Simulation summary

tetragonal Cu2SrSnSe4 in #121, at 2 GPa; HSE; volume 24.0 Å³ per atom
trigonal GeSi2 in #164, +2.4% biaxial strain in the (0001) plane; SevenNet-0 (machine-learned potential); volume 22.1 Å³ per atom
CsGdS2 in P63/mmc; MACE-MPA-0 (machine-learned potential); volume 30.2 Å³ per atom; vs measured: volume 29.35 Å³/atom (293 K, diffraction)
monoclinic Ni3Te4 in #12, at 4.5 GPa; r²SCAN; volume 19.4 Å³ per atom
triclinic C6H2B2Cl2Se4 in #2; rVV10; volume 18.7 Å³ per atom
HfGeO4 in I41/a; r2SCAN+rVV10; volume 10.2 Å³ per atom; vs measured: volume 10.34 Å³/atom (diffraction)
ScBiTe in P4/nmm; DFT-LDA; volume 25.7 Å³ per atom
orthorhombic HfIrNiSi2 in #66; r²SCAN; volume 14.4 Å³ per atom
monoclinic C2H6Hg2O6S2 in #15, at 6 GPa; PET-OMat-S+D3(BJ) (machine-learned potential); volume 10.5 Å³ per atom
trigonal Cd3Zn3SeTe5 in #156; r²SCAN; volume 30.8 Å³ per atom
cubic ZnCu7 in #225; r²SCAN; volume 11.7 Å³ per atom
HfSc2PdCu2Zn3 in Amm2, -1.5% biaxial strain in the (001) plane; PET-OMat-S (machine-learned potential); volume 16.3 Å³ per atom